Experimentally, CsAgC2 (P42/mmc) has a highest zone-centre phonon of 1965 cm⁻¹ (powder, Raman). Calculations on CsAgC2 [P4/mmm] with rev-vdW-DF2 (remark: without LO-TO splitting) yield a highest phonon wavenumber at q = 0 (without LO–TO splitting) of 1962 cm⁻¹. Calculations on ordered SrS0.25Se0.75 [Pmmm] with DFT-PBEsol yield a total (electronic + ionic) dielectric constant of 11.7. Calculations on YBrCl2 [P1] with rVV10 (remark: doubtful: it relaxed to a cell whose proportions differ from the given one's by over 8%; without LO-TO splitting) yield a highest phonon wavenumber at q = 0 (without LO–TO splitting) of 261 cm⁻¹. With rVV10, we obtain for HfReS2Te2 [P3m1] a stiffness matrix element C33 of 48.15 GPa, a stiffness matrix element C44 of 8.84 GPa and a ν (Hill average) of 0.356. With DFT-HSE06, we obtain for BeCd4Se3Te2 [Imm2] (pressurized to 3 GPa) a calculated VBM–CBM gap of 1.50 eV. Measurements on GaSe (phase not stated) find a formation enthalpy of -145 kJ/mol (single crystal, 298.15 K, combustion and synthesis calorimetry). With PET-MAD-S 1.6 (machine-learned potential), we obtain for GaSe (gallium selenide) [Fm-3m] a ΔH_f of -0.39 eV per atom. With DFT-r2SCAN, we obtain for Ba2MgTeO6 [Fm-3m] (remark: doubtful: two programs disagree under PBEsol) a calculated VBM–CBM gap of 2.88 eV. Calculations on BaAgO4 [P-1] with DFT-r2SCAN yield a calculated VBM–CBM gap of 1.01 eV. With DFT-r2SCAN, we obtain for Cu2Te2Se [R-3m] an electronic DOS in a window of about ±0.2 eV centered on the Fermi energy of 0.550 states/eV per atom, a VRH shear modulus G of 12.60 GPa, a VRH Young's modulus of 35.61 GPa, a ν (Hill average) of 0.413, a longitudinal wave speed c_L in a polycrystal of 3.509 km s⁻¹ and a speed of sound (shear waves, polycrystal) of 1.350 km s⁻¹. Calculations on BaPt3Cu2 [P6/mmm] with DFT-HSE06 yield a compression modulus of 129 GPa. Calculations on MoIrZn [P4mm] with PET-OMAD-S (machine-learned potential) yield a VRH shear modulus G of 101.7 GPa, a VRH Young's modulus of 261.0 GPa, a stiffness matrix element C11 of 410.0 GPa, a stiffness matrix element C12 of 83.90 GPa, a stiffness matrix element C13 of 158.5 GPa and a stiffness matrix element C33 of 227.2 GPa. With PET-OMat-S (machine-learned potential), we obtain for Y4C2SbP [P-6m2] a stiffness matrix element C44 of 42.94 GPa, a ν (Hill average) of 0.289, a longitudinal wave speed c_L in a polycrystal of 5.096 km s⁻¹, a speed of sound (shear waves, polycrystal) of 2.778 km s⁻¹ and a Debye temperature Θ_D from the average sound velocity of 334.6 K. Experimentally, NaNbO3 (R-3) has a volume of 12.83 Å³/atom (diffraction). With DFT-r2SCAN, we obtain for ilmenite-type sodium niobate a volume of 12.8 Å^3/atom. Calculations on TaMoSi [Fmmm] with PBEsol+DMFT yield a largest paramagnetic-state d-shell local moment at long times of 0.144 μ_B, a highest instantaneous on-site magnetic moment of the d electrons of 1.767 μ_B and a quasiparticle mass enhancement 1/Z of 1.075. Calculations on ZrAu2 [I4/mmm] with DFT-HSE06 yield a ΔH_f of -0.61 eV per atom. With PBEsol+SOC, we obtain for CrCoSe2 [P-31m] (remark: doubtful) a calculated VBM–CBM gap of 0.00 eV. Calculations on Cs2MoCl5 [P4/mmm] with DFT-HSE06 (remark: not the ground state; doubtful: two programs disagree under PBEsol) yield a maximum local spin moment of 2.283 μ_B. With r2SCAN+rVV10, we obtain for VFe4Pd [F-43m] (remark: doubtful) a net magnetization of 1.35 μB per atom. With PBEsol+DMFT, we obtain for Ca2IrRhN2 [Pmmm] a largest paramagnetic-state d-shell local moment at long times of 0.090 μ_B, a highest instantaneous on-site magnetic moment of the d electrons of 1.204 μ_B and a quasiparticle mass enhancement 1/Z of 1.060. Calculations on Zn3Te2Se [Immm] with DFT-HSE06 yield a volume of 22.1 Å^3/atom. Calculations on Zr2AuAg [Pmm2] with DFT-HSE06 (remark: doubtful: it includes the strain energy of another functional's geometry) yield a ΔH_f of -0.22 eV per atom. With DFT-HSE06, we obtain for Cu2CdGeS3Se [Cm] a calculated E_g (direct) of 1.460 eV. Calculations on HfSn2S4Se2 [P-3m1] with rVV10 yield a calculated VBM–CBM gap of 0.62 eV. With DFT-r2SCAN, we obtain for ordered Al0.5In1.5SnS [C2] a volume of 29.4 Å^3/atom.